DFT (PBEsol) gives Fr2AgInCl6 [Fm-3m] a birefringence Δn (ne − no) of 0.000. GW (G₀W₀@r2SCAN) predicts that CdSrAg2Cl6 [No. 146] has a computed Eg (direct) of 4.380 eV. DFT (PBEsol) predicts that ZnIrBa2O6 [No. 225] ((001) biaxial strain, ε = +2%) (remark: not the ground state) has a maximum atom-resolved spin moment of 1.104 μ_B, a total energy per atom referenced to zero strain of 5.227 meV per atom and an average in-plane stress (tensile positive) of 3.151 GPa. RPA@r2SCAN gives W4Ti [No. 87] an E_form of -0.04 eV per atom. GW (G₀W₀@HSE06) predicts that ScGa2Al2N5 [R3m] (-0.5% biaxial strain in the (0001) plane) has a computed energy band gap of 4.15 eV. r2SCAN meta-GGA predicts that IrPtSi [No. 216] (remark: without LO-TO splitting) has a highest phonon wavenumber at q = 0 (without LO–TO splitting) of 367 cm-1. PET-OMAD-S (machine-learned potential) gives In2GaAlSb4 [Amm2] a G_VRH of 23.11 GPa, a VRH Young's modulus of 59.01 GPa, a Voigt-Reuss-Hill Poisson ratio ν_VRH of 0.277, a Vickers hardness HV from an empirical formula of 3.489 GPa, a polycrystalline longitudinal sound velocity of 3.745 km s⁻¹ and an isotropic aggregate VS of 2.080 km s⁻¹. r2SCAN meta-GGA predicts that La2FeAlO6 [I4/m] (+1.5% biaxial strain in the (001) plane) (remark: not the ground state) has an average in-plane stress (tensile positive) of 4.476 GPa. r2SCAN meta-GGA predicts that SnAl2Se [No. 122] (at the lattice parameters of Al2SnTe) has a mean nearest-neighbour distance of 2.694 Å and an average Se-site bond length (4 nearest neighbors) of 2.686 Å. DFT (PBEsol) gives magnesium telluride [No. 225] a mean atomic volume of 25.7 A^3/atom. Experiment gives MgTe (P63mc) a volume of 32.42 Å³/atom (diffraction). DFT-LDA gives V3Si2Ge4 [No. 5] (remark: doubtful: it includes the strain energy of another functional's geometry) a mixing energy relative to VGe2 and VSi2 in the P6222 structure of 24.11 meV per atom. DFT (PBEsol) gives ordered In0.4Sc0.6N [No. 12] a mean atomic volume of 11.7 A^3/atom.